Task: estimate the PET-MAD-S 1.6 (machine-learned potential) result for MgLi₂SiS₂Se₂ [C2].
Answer: energy of formation -1.24 eV per atom

Task: estimate the PET-OMat-S (machine-learned potential) result for Rh₄NiCu [P3m1].
Answer: energy of formation 0.07 eV per atom

Q: What does DFT-HSE06 give for Pb₂CdO₃ [I4/mmm]?
A: The energy of formation is -0.96 eV per atom.

Q: What does mBEEF give for Ge20H46N2O2Zn2 [P-1] (remark: doubtful: it includes the strain energy of another functional's geometry)?
A: The energy of formation is -0.01 eV per atom.

Q: What does DFT-r2SCAN give for Ti6CuTeSe [P-6]?
A: The energy of formation is -0.52 eV per atom.

Q: What does RPA@r²SCAN give for CaCu₂Se₂ [P3̄m1]?
A: The energy of formation is -1.02 eV per atom.

In experiments on MgLa (Pm-3m), the formation enthalpy is -24.3 kJ/mol, or -0.126 eV/atom (β-brass type, 292 K).
Task: estimate the RPA@r²SCAN result for CsCl-type MgLa.
Answer: energy of formation -0.14 eV per atom

Measurements on SiSe2 (Ibam) find a formation enthalpy of -180 kJ/mol (298 K, thermochemical tables).
Task: estimate the PBEsol+D3(BJ) result for silicon(IV) selenide [P3̄m1].
Answer: energy of formation -0.39 eV per atom

Q: What does PET-OMat-S (machine-learned potential) give for PtPd₆Au [P4/mmm]?
A: The energy of formation is -0.04 eV per atom.

Task: estimate the PET-OMAD-S (machine-learned potential) result for Sn₇SSe₅Te [R3m].
Answer: energy of formation -0.42 eV per atom

Q: What does r²SCAN+D3(BJ) give for GaAlS2 [P-6m2]?
A: The energy of formation is -0.94 eV per atom.

Q: What does DFT-PBEsol give for Rh3Ga [Fm-3m]?
A: The energy of formation is -0.14 eV per atom.